[DFT (PBE)] Re₂V₅B₈ in Immm: shear modulus = 216 GPa, elastic modulus (E) = 523 GPa
[r2SCAN meta-GGA] Pt₂IrB₂ in R3m: shear modulus = 21.5 GPa, elastic modulus (E) = 63 GPa
[DFT (PBE)] MS2-lithium monoboride: shear modulus = 33 GPa, elastic modulus (E) = 75 GPa
[r2SCAN meta-GGA] HgCs₂F₄ in I4/mmm: shear modulus = 11 GPa, elastic modulus (E) = 30 GPa
[r2SCAN meta-GGA] Ta₂ScGdB₆ in Pmn2₁: shear modulus = 163 GPa, elastic modulus (E) = 385 GPa
[r2SCAN+rVV10] MnLa₂O₂Cl₄ in P4̄m2: shear modulus = 19 GPa, elastic modulus (E) = 50 GPa
[r2SCAN meta-GGA] Ni₃W in Pmmn: shear modulus = 105 GPa, elastic modulus (E) = 279 GPa
[r2SCAN+rVV10] KNaN₂O₆ in R3̄: shear modulus = 9 GPa, elastic modulus (E) = 24 GPa
[r2SCAN meta-GGA] MnGdSi in P4/nmm: shear modulus = 59.3 GPa, elastic modulus (E) = 143 GPa
[r2SCAN meta-GGA] δ′-niobium nitride in P6₃/mmc: shear modulus = 213 GPa, elastic modulus (E) = 527 GPa [measured: NbN (hexagonal epsilon-NbN, P63/mmc): shear modulus 200.5 GPa (ceramic, 300 K, ultrasonic interferometry); NbN (ε, hexagonal, P63/mmc): Young's modulus 480 GPa]
[r2SCAN+rVV10] lutetium oxybromide in P4/nmm: shear modulus = 30 GPa, elastic modulus (E) = 73 GPa
[r2SCAN meta-GGA] K2CdNiF6 in Fm-3m: shear modulus = 31 GPa, elastic modulus (E) = 82 GPa
[r2SCAN+rVV10] Pb₃Eu in Pm3̄m: shear modulus = 25.6 GPa, elastic modulus (E) = 65 GPa
[r2SCAN meta-GGA] In₃Au₃GdLa₂ in Amm2: shear modulus = 32 GPa, elastic modulus (E) = 86 GPa
[r2SCAN+rVV10] TlP in P21/c: shear modulus = 7 GPa, elastic modulus (E) = 19 GPa
[r2SCAN meta-GGA] V₂Ti₄Mg₃N₉ in I4₁/a, NM calculation: shear modulus = 179 GPa, elastic modulus (E) = 432 GPa
[r2SCAN meta-GGA] ReFeAl2 in P4/nmm: shear modulus = 116.3 GPa, elastic modulus (E) = 284 GPa
[r2SCAN meta-GGA] TlZrSe2 in P63/mmc, no spin: shear modulus = 18 GPa, elastic modulus (E) = 49 GPa
[r2SCAN+rVV10] Mo₃Si₄O₈S₆ in P6̄2m: shear modulus = 35 GPa, elastic modulus (E) = 90 GPa
[r2SCAN meta-GGA] RhTl in P63/mmc: shear modulus = 27 GPa, elastic modulus (E) = 75 GPa
[r2SCAN meta-GGA] Mo₃ZnSe₄ in P1: shear modulus = 35 GPa, elastic modulus (E) = 91 GPa
[r2SCAN meta-GGA] In₂Ir₄EuGe₄ in I4̄2m: shear modulus = 82 GPa, elastic modulus (E) = 208 GPa
[r2SCAN+rVV10] AlRb₃O₃ in C2/m: shear modulus = 16 GPa, elastic modulus (E) = 42 GPa
[r2SCAN+rVV10] half-Heusler ScNiSb in F-43m: shear modulus = 76 GPa, elastic modulus (E) = 188 GPa
[r2SCAN meta-GGA] V₂NaCsO₆ in C2/c: shear modulus = 12 GPa, elastic modulus (E) = 33 GPa
[r2SCAN+rVV10] V₂Nb₄K₂Rb₂O₁₇ in P3̄m1: shear modulus = 52 GPa, elastic modulus (E) = 125 GPa
[r2SCAN meta-GGA] AlYF₆ in R3̄: shear modulus = 26 GPa, elastic modulus (E) = 43 GPa
[r2SCAN+U] NiSnB₂O₆ in R3̄: shear modulus = 92.3 GPa, elastic modulus (E) = 236 GPa
[DFT (PBE)] RuTa₃B₄ in Immm: shear modulus = 153 GPa, elastic modulus (E) = 385 GPa
[r2SCAN meta-GGA] FeMn₂Cr₅ in P4/mmm: shear modulus = 99.7 GPa, elastic modulus (E) = 229 GPa
[r2SCAN meta-GGA] LuCu2Si2 in I4/mmm: shear modulus = 79.2 GPa, elastic modulus (E) = 197 GPa
[r2SCAN meta-GGA] OsRuTiGe in P4/nmm: shear modulus = 133.6 GPa, elastic modulus (E) = 343 GPa